DFT results

Task: estimate the PBEsol result for Ga2Al3P3As2 (Imm2, orthorhombic) (under 3 GPa pressure) (remark: without LO-TO splitting).
Answer: top optical phonon 448 cm-1

Task: estimate the optPBE-vdW result for ScZrN2 (P4/mmm, tetragonal) (-1.5% uniaxial deformation along [110]).
Answer: volume 12 Å³/atom

Task: estimate the PBEsol result for Zn2GeO4 (I-42m).
Answer: volume 13 Å³/atom
In the lab, Zn2GeO4 (R-3) shows a volume of 13.41 Å³/atom (diffraction).

Q: What does PBEsol give for PoGa2Te4 (I4/m, tetragonal) (remark: doubtful)?
A: The mean electronic relative permittivity is 16.09 and the long-wavelength refractive index (mean over directions) is 4.011.

Q: What does rev-vdW-DF2 give for LiSeO3F (C2/m, monoclinic) (constrained to the LiSO3F lattice)?
A: The computed smallest direct gap is 3.773 eV.

Q: What does r2SCAN+SOC give for LiAgCdSiSe3Te (P1, triclinic)?
A: The computed band gap is 1.3 eV.

Task: estimate the MACE-MPA-0 (machine-learned potential) result for CaFeCoP2 (I-4m2).
Answer: lowest optical phonon at the zone centre (negative if imaginary) 169.1 cm⁻¹

Q: What does HSE06 give for ScRh3 (P63/mmc, hexagonal) (remark: without LO-TO splitting)?
A: The top optical phonon is 246 cm-1.

Task: estimate the LDA result for Nb11Os (Immm, orthorhombic) (under 12 GPa pressure).
Answer: density of states within about 0.4 eV of the Fermi level 1.030 states/eV per atom

Q: What does OFR2 give for NbNi5 (F-43m, cubic)?
A: The energy of formation is -0.2 eV/atom.

Q: What does evGW0@r2SCAN give for Sr2SnSiO6 (P21, monoclinic)?
A: The computed band gap is 5.4 eV.

Q: What does vdW-DF3-opt1 give for LaZnGa3 (I4mm, tetragonal)?
A: The density of states within about 0.2 eV of the Fermi level is 0.252 states/eV per atom.

Task: estimate the r2SCAN result for CoPt8 (I4/mmm, tetragonal).
Answer: net moment 0.5 μB/atom

Q: What does rVV10 give for ZnC2N2S2 (C2/m, monoclinic)?
A: The mean electron mass is 1.17 m_e.

Task: estimate the PET-OMAD-S (machine-learned potential) result for Hf3TaBi2P2 (P3m1, trigonal) (remark: without LO-TO splitting).
Answer: top optical phonon 410 cm-1

Q: What does LDA give for TlHfS2Cl (P21/m, monoclinic) (remark: doubtful: it includes the strain energy of another functional's geometry)?
A: The energy of formation is -1.4 eV/atom.